Benchmark for CePdTl (P-62m)

Volume. Calculations give 23.9 Å³/atom with DFT (r2SCAN). Measurements give 23.44 Å³/atom (diffraction).